First-principles data

TaNi₂Ga in Fm-3m was studied in DFT (PBEsol), where its theoretical band gap equals 0.00 eV.
Within HSE06@PBE, the (11-20) PbCdSTe surface in R3m (film thickness 8.4 Å) is found to have a theoretical band gap of 1.78 eV.
Within HSE06 hybrid DFT, the (001) surface of RuRh2 in I4/mmm (11.3 Å film) is found to have a theoretical band gap of 0.00 eV.
Within DD-RSH-CAM, Ti₃Fe₅RuGe₃ in Imm2 is found to have a theoretical band gap of 1.63 eV.
Ti₃RhIr₈ in P2/m was studied in HSE06 hybrid DFT, where its theoretical band gap equals 0.00 eV.
Within DFT (PBEsol), the (001) Lu₂ZrO₅ surface in Cmcm (film thickness 5.4 Å) is found to have a theoretical band gap of 2.74 eV.
Within DFT (PBEsol), Sc4IrCu2In in R-3m is found to have a theoretical band gap of 0.00 eV.
RuCuAl₄ in P4/nbm was studied in HSE06 hybrid DFT, where its theoretical band gap equals 0.00 eV.
Na3LiC2O6 in P-6m2 was studied in evGW0@PBEsol, where its theoretical band gap equals 6.21 eV.
the (111) antifluorite K₂Po surface (film thickness 4.8 Å) was studied in HSE12, where its theoretical band gap equals 2.45 eV.
the (001) ordered GaAs₀.₅Sb₀.₅ surface in P2₁ (film thickness 10.9 Å) was studied in HISS+SOC, where its theoretical band gap equals 0.00 eV. Measurements on bulk GaAs0.5Sb0.5 (alloy, F-43m) find a band gap of 0.81 eV.
Within DFT-LDA, Sr₂AuZn₃ in Imm2 is found to have a theoretical band gap of 0.00 eV.
The (001) surface of K2TiBr4I2 in C2/m (6.2 Å film) was studied in HSE06 hybrid DFT, where its theoretical band gap equals 2.38 eV.
The (110) surface of Pd2P in Cmc21 (7.9 Å film) was studied in DFT (PBEsol), where its theoretical band gap equals 0.00 eV.
Within HSE06 hybrid DFT, InAl₄AsSb₄ in R3m is found to have a theoretical band gap of 0.54 eV.
ZrSSe in Pnma was studied in HSE06 hybrid DFT, where its theoretical band gap equals 1.52 eV. As measured, ZrSSe (alloy, P-3m1) has a band gap of 1.32 eV (optical absorption).
The (10-10) surface of Sr2RuGa3 in P63/mmc (14.9 Å film) was studied in HSE06 hybrid DFT, where its theoretical band gap equals 0.00 eV.
Within HSE06 hybrid DFT, ZrPt₄Pd in Cmcm is found to have a theoretical band gap of 0.00 eV.
Within HSE06 hybrid DFT, a (100) film of Ca3Mg2Al7 (about 14 Å thick (on the ordered crystal's own axes), with Sn for the outermost Al) is found to have a theoretical band gap of 0.00 eV.
HfZrCoAs in P2₁/m was studied in HSE06 hybrid DFT, where its theoretical band gap equals 0.00 eV.
the (100) Cu₂InAlS₂Se₂ surface in C2 (film thickness 5.5 Å) was studied in HSE06 hybrid DFT, where its theoretical band gap equals 2.19 eV.
The (100) surface of MnPt7Si2 in I4/mmm (7.9 Å film) was studied in HSE12s (remark: not the ground state), where its theoretical band gap equals 0.00 eV.
Within BEEF-vdW, the (101) surface of Hf2Rh2Au in P4/mbm (10.3 Å film) is found to have a theoretical band gap of 0.00 eV.
Within HSE06 hybrid DFT, the (10-10) surface of Ta2PdAl3 in P63/mmc (13.4 Å film) is found to have a theoretical band gap of 0.00 eV.
Within HSE06 hybrid DFT, the (11-20) Ga₂Al₂P₃As surface in P3m1 (film thickness 3.9 Å) is found to have a theoretical band gap of 2.78 eV.
Within HSE06 hybrid DFT, the (10-10) surface of Sc3IrGa5 in P-62m (11.4 Å film) is found to have a theoretical band gap of 0.00 eV.
The (0001) surface of Cu3In2 in P-3m1 (16.1 Å film) was studied in DFT-LDA, where its theoretical band gap equals 0.00 eV.
Within HSEsol, KLi₂AcBi₂ in P-3m1 is found to have a theoretical band gap of 1.03 eV.
rocksalt GeTe was studied in PBE0-1/3, where its theoretical band gap equals 1.57 eV. Experiment gives GeTe (R3m) an optical gap of 0.8 eV (crystalline, approximate absorption edge, probably Burstein-shifted above the true gap).
Within DFT-LDA, SrScPd₂Al in I-4m2 is found to have a theoretical band gap of 0.00 eV.
The (100) surface of YZrGe in P4/nmm (12.4 Å film) was studied in HSE12s, where its theoretical band gap equals 0.00 eV.
Within DFT (PBEsol), a film with its surfaces parallel to the (110) planes of Zr₂NbIn (thickness ≈ 12 Å, Sn substituted for the outermost In) is found to have a theoretical band gap of 0.00 eV.